With r²SCAN, we obtain for cubic SrVO₃ (space group Pm-3m) (remark: doubtful) a net magnetization of 0.20 Bohr magnetons per atom.
With GGA-PBEsol, we obtain for CoAgNi (space group P3m1) (-2.25% uniaxial strain along [0001]) (remark: doubtful) a net magnetization of 0.00 Bohr magnetons per atom.
Calculations on YMn₂O₄ (space group C2/c) (+1% biaxial strain in the (001) plane) with GGA-PBE (remark: not the ground state) yield a net magnetization of 1.29 Bohr magnetons per atom.
With PW91, we obtain for LiBiCr₄O₈ (space group I-4m2) (+3.6% uniaxial strain along [100]) a net magnetization of 0.00 Bohr magnetons per atom.
With GGA-PBEsol, we obtain for MgNi₃O₄ (space group R-3m) (+1.2% biaxial strain in the (11-20) plane) a net magnetization of 0.00 Bohr magnetons per atom.
Calculations on thortveitite-type manganese pyrovanadate (+3% biaxial strain in the (100) plane, other dimensions held) with B3LYP yield a net magnetization of 0.91 Bohr magnetons per atom.
With revTPSS, we obtain for GaFeO3 (space group R-3) a net magnetization of 0.00 Bohr magnetons per atom. In experiments on GaFeO3 (orthorhombic Pc2_1n, Pna21), the saturation moment per atom is 0.09 μB (ceramic, 5 K, vibrating sample magnetometry).
Calculations on FeAlO₃ (space group R32) (at 4 GPa) with HSE03 yield a net magnetization of 0.00 Bohr magnetons per atom. In the lab, FeAlO3 (orthorhombic, Pna21) at ambient pressure shows a saturation moment per atom of 0.08 μB (powder, approximate, spontaneous magnetization per Fe).
With r²SCAN, we obtain for Mn₂BiCl (space group P3m1) a net magnetization of 0.00 Bohr magnetons per atom.
Calculations on AgCuCr2O4 (space group C2/m) with LDA yield a net magnetization of 0.75 Bohr magnetons per atom.
With WC, we obtain for HFeS2 (space group Pnnm) a net magnetization of 0.22 Bohr magnetons per atom.
Calculations on Fe₇Co (space group P2/m) (+0.8% biaxial strain in the (100) plane) with GGA-PBE yield a net magnetization of 2.31 Bohr magnetons per atom.
Calculations on Y₂CoNi₅ (space group R3m) with GGA-PBE yield a net magnetization of 0.21 Bohr magnetons per atom.
With GGA-PBE, we obtain for RuCoPtRh (space group P4mm) (remark: doubtful) a net magnetization of 0.36 Bohr magnetons per atom.
With PBE+U, we obtain for FeSnAs₂O₈ (space group C2/m) a net magnetization of 0.33 Bohr magnetons per atom.
Calculations on ordered MnTe₀.₇₅Se₀.₂₅ (space group Pm-3m) with GGA-PBEsol (remark: not the ground state) yield a net magnetization of 2.20 Bohr magnetons per atom.
Calculations on HfVTi2O8 (space group P2) (on the lattice of HfZrTi2O8) with GGA-PBEsol yield a net magnetization of 0.08 Bohr magnetons per atom.
Calculations on PbTi2ZrO6 (space group I-42m) with r²SCAN yield a net magnetization of 0.20 Bohr magnetons per atom.
Calculations on CdMnS₂ (space group P3m1) with PBE+U (remark: not the ground state) yield a net magnetization of 1.25 Bohr magnetons per atom.
With GGA-PBE, we obtain for Li₂MnCoAs₂ (space group P-4m2) (remark: doubtful) a net magnetization of 0.28 Bohr magnetons per atom.
Calculations on an ultrathin sheet of Ge₂WCrTe₆ with GGA-PBEsol yield a net magnetization of 0.27 Bohr magnetons per atom.
With r²SCAN, we obtain for V2SeO4F2 (space group Imma) a net magnetization of 0.44 Bohr magnetons per atom.
With GGA-PBE, we obtain for B-type gadolinium oxide a net magnetization of 2.80 Bohr magnetons per atom.
Calculations on kotoite-type Mn₃B₂O₆ with r²SCAN yield a net magnetization of 0.00 Bohr magnetons per atom.